## ordered InSb$_{0.1}$P$_{0.3}$As$_{0.6}$ (P1)
PBEsol results
theoretical band gap: 0.00 eV

## ordered Mo$_{0.5}$W$_{0.5}$N (P$\bar{6}$m2), under biaxial strain of +1.6% in the (10$\bar{1}$0) plane
r2SCAN results
density of states within about 0.2 eV of the Fermi level: 0.542 states/eV per atom

## TiSiO4 (F-43m)
LDA results
formation energy: -3.07 eV/atom

## Ag$_{6}$GaSb (Pmm2)
r2SCAN results
theoretical band gap: 0.00 eV

## ScGa3N4 (P-6m2), at 6 GPa
LDA results
theoretical band gap: 1.45 eV

## CuInAsCl (I2$_{1}$2$_{1}$2$_{1}$), under biaxial strain of +2% in the (100) plane
PET-OMat-S (machine-learned potential) results
volume: 26.0 Å³/atom

## NbSSe (R3m)
optB88-vdW results
density of states within about 0.2 eV of the Fermi level: 0.948 states/eV per atom
mean Fermi velocity: 2.137 10⁵ m/s

## Y$_{2}$CoGa$_{8}$ (P4/mmm)
r2SCAN results
density of states within about 0.4 eV of the Fermi level: 0.324 states/eV per atom

## In$_{5}$Al$_{2}$N$_{7}$ (C2), under biaxial strain of -1.6% in the (001) plane
PBEsol results
mean electron effective mass: 0.09 m_e

## B-ditantalum pentoxide (C2/c)
MACE-MPA-0 (machine-learned potential) results
formation energy: -3.02 eV/atom
observed: Ta2O5 (β): formation enthalpy = -489 kcal/mol, or -3.029 eV/atom (powder, 298.15 K, combustion bomb calorimetry)

## ordered InP$_{0.5}$As$_{0.5}$ (R3m)
PBE results
volume: 28.0 Å³/atom

## NbVMoO$_{8}$ (Cm), +2% uniaxial strain parallel to [001]
PBEsol results
volume: 13.5 Å³/atom

## zinc-blende manganese mononitride (F$\bar{4}$3m), under biaxial strain of -1% in the (110) plane
PBEsol results
lowest optical phonon at the zone centre (negative if imaginary): 512.1 cm⁻¹

## Mg$_{2}$TiSiO$_{6}$ (R3), -1.2% uniaxial strain parallel to [11$\bar{2}$0]
PBE results
theoretical smallest direct gap: 3.529 eV

## rock-salt scandium(III) nitride (Fm$\bar{3}$m), -1.6% uniaxial strain parallel to [110]
WC results
theoretical band gap: 0.00 eV
observed: unstrained ScN (rock salt, Fm-3m): band gap = 1.2 eV (ARPES)

## MgO (Fm-3m)
HSE03 results
theoretical band gap: 6.25 eV
observed: band gap = 8.0 eV (NaCl type)